Task: estimate the HSE06 result for CaSnO3 (space group R-3).
Answer: calculated band gap 4.85 eV
Measurements on it find a band gap of 4.4 eV (powder, optical absorption).

Task: estimate the r2SCAN result for L12 ZrAl3 (space group Pm-3m).
Answer: volume 17.0 Å^3/atom
Measurements on ZrAl3 (I4/mmm) find a volume of 17.28 Å³/atom (diffraction).

Q: What does HISS give for MgRhF6 (space group R-3)?
A: The calculated band gap is 3.47 eV.

Q: What does GFN1-xTB (tight binding) give for InGa3AlP5 (space group Cm)?
A: The volume is 22.7 Å^3/atom.

Q: What does LDA give for V2O (space group P-3m1) (remark: without LO-TO splitting)?
A: The highest phonon wavenumber at q = 0 (without LO–TO splitting) is 525 cm^-1.

Q: What does PBEsol give for PdCd2 (space group I4/mcm) (on the lattice of PdIn2) (remark: doubtful)?
A: The mean nearest-neighbor separation is 2.753 Å.

Task: estimate the SG4 result for LiAlTe2 (space group I4/mcm) (remark: doubtful).
Answer: hole effective mass m_h* harmonically averaged over directions 0.383 m₀

Q: What does PBEsol give for Ga5AlN6 (space group P3m1)?
A: The volume is 11.2 Å^3/atom.

Task: estimate the MACE-MPA-0 (machine-learned potential) result for Mg2Sc6N (space group Fm-3m).
Answer: v_L (polycrystal) 5.879 km/s, transverse elastic wave velocity in the polycrystal 3.018 km/s and Debye temperature (elastic) 362.0 K

Q: What does PBEsol give for SrMn2F6 (space group P-31m)?
A: The electron effective mass is 0.53 m₀.

Task: estimate the PET-OMAD-S (machine-learned potential) result for In4PAsN2 (space group P-42m).
Answer: volume 20.6 Å^3/atom

Task: estimate the r2SCAN result for Hg2Zn3S2Te3 (space group Imm2) (+2% uniaxial strain along [100], other dimensions held).
Answer: E_strained − E_unstrained 2.896 meV/atom and σ_uniaxial (tensile > 0) 1.676 GPa

Task: estimate the rigid-ion Morse (force field) result for gamma-Mg2GeO4 (9 GPa) (remark: without LO-TO splitting).
Answer: highest phonon wavenumber at q = 0 (without LO–TO splitting) 929 cm^-1
Measurements on Mg2GeO4 (Fd-3m) at ambient pressure find a highest zone-centre phonon of 777 cm⁻¹ (powder, Raman).

Q: What does r2SCAN give for Ga2SSeTe (space group Cm) (remark: without LO-TO splitting)?
A: The highest phonon wavenumber at q = 0 (without LO–TO splitting) is 325 cm^-1.

Task: estimate the PET-OMat-S (machine-learned potential) result for B5N2P2As (space group R3m).
Answer: elastic constant C44 148.8 GPa, Poisson's ratio (Voigt–Reuss–Hill average) 0.203, Vickers hardness (empirical model) 20.28 GPa, v_L (polycrystal) 9.891 km/s, transverse elastic wave velocity in the polycrystal 6.037 km/s and Debye temperature (elastic) 925.5 K

Task: estimate the BEEF-vdW result for Co8Al3C (space group P422) (same cell size and shape as W8Al3C).
Answer: net spin moment 0.99 μB per atom

Task: estimate the HSE06 result for TiPS (space group P4/nmm) (remark: doubtful: it includes the strain energy of another functional's geometry).
Answer: ΔE_f -1.07 eV atom⁻¹

Q: What does HSE06 give for Cd2As2O7 (space group C2/c) (remark: doubtful)?
A: The calculated band gap is 3.72 eV.

Task: estimate the r2SCAN result for γ-CuTi-type TiAg (remark: without LO-TO splitting).
Answer: highest phonon wavenumber at q = 0 (without LO–TO splitting) 301 cm^-1

Q: What does r2SCAN give for Cs4Ca2Te3S (space group Cm) (shear strain of +3% between the [001] and [010] directions)?
A: The lowest zone-centre optic mode frequency (negative when imaginary) is 22.07 cm^-1, the mean clamped-ion dielectric constant is 3.576 and the orientationally averaged refractive index in the long-wavelength limit is 1.891.

Q: What does SG4 give for Ba2HfS2Se2 (space group I4/mmm)?
A: The bulk elastic modulus is 59 GPa.

Q: What does r2SCAN give for Ag5In (space group P4/mmm)?
A: The ΔE_f is 0.01 eV atom⁻¹.

Task: estimate the HSE06 result for SrPdF6 (space group Fm-3m).
Answer: ΔE_f -2.42 eV atom⁻¹

Q: What does LDA give for V2NiSi2 (space group Immm)?
A: The volume is 12.1 Å^3/atom.

Q: What does PBEsol give for LuTi2Ga4 (space group I4/mmm) (+3.6% [001] uniaxial strain)?
A: The volume is 17.1 Å^3/atom.

Q: What does HISS give for Co2PtNi (space group I4/mmm) (under biaxial strain of -3% in the (100) plane) (remark: doubtful: the run may have ended in a false, metastable or unconverged electronic or spin state)?
A: The net spin moment is 1.35 μB per atom.

Q: What does HSE06 give for SnGeSiO6 (space group P312)?
A: The ΔE_f is -2.03 eV atom⁻¹.

Task: estimate the DD-PBE0 result for BAl4As4Sb (space group I-4m2) (shear strain of +4.5% between the [100] and [001] directions).
Answer: calculated E_g (direct) 0.898 eV

Q: What does HSE06 give for FeSi-type RuSi (-1.5% [001] uniaxial strain) (remark: without LO-TO splitting)?
A: The highest phonon wavenumber at q = 0 (without LO–TO splitting) is 463 cm^-1.

Q: What does r2SCAN give for Sn2Mo2SSe7 (space group P3m1) (on the lattice of Ti2Mo2SSe7)?
A: The density of states N(E) averaged over approximately E_F ± 0.4 eV is 0.305 states/eV per atom.

Task: estimate the HSE06 result for Co2HfGe2 (space group I4/mmm).
Answer: density of states N(E) averaged over approximately E_F ± 0.4 eV 0.329 states/eV per atom and ω_max(Γ) of the simulation cell 352.7 cm^-1

Task: estimate the PET-OMat-S (machine-learned potential) result for Ca2ScAg3 (space group P4/mmm).
Answer: volume 23.8 Å^3/atom